Formula	Space group	System	Method	Remark	Result	experiment
Sn2SiS4	P2_1/c	-	r2SCAN+rVV10	-	volume 24.9 Å³ per atom	-
Zr2CuBi3	P-4m2	-	r2SCAN	-	formation energy -0.24 eV per atom	-
Mg5PtV12O36(001) surface	P-1	-	r2SCAN	perhaps lowered by a distortion	surface energy 0.92 J/m²	-
cubic nitrogen tetroxide	Im-3	-	r2SCAN+rVV10	-	volume 12.2 Å³ per atom	volume = 12.94 Å³/atom (100 K, diffraction)
BiFeO4	P2/c	-	r2SCAN+U	-	volume 11.8 Å³ per atom	-
Co2NiSi6	Immm	(031) surface, no spin	r2SCAN	-	surface energy 1.59 J/m²	-
pyroxene CaZnGe2O6	-	-	HSE06	-	calculated least direct gap 4.65 eV	-
(SF6)(F2)	P-1	-	DD-r2SCANH	-	excess of the least direct gap over the band gap by DD-r2SCANH 0.00 eV	-
CaIrGe3	I4mm	-	r2SCAN	-	magnetic moment 0.00 μB per atom	-
BiScO4(101) surface	P2/c	-	r2SCAN+rVV10	about 1.3 eV less on a face of like energy	semilocal ionisation energy 7.09 eV; semilocal electron affinity 5.50 eV	-
RaHfSe3	Pnma	-	r2SCAN	-	shear modulus 15 GPa; Young's modulus 40 GPa	-
GdPaO4	R-3m	-	HSE06	-	calculated least direct gap 5.04 eV	-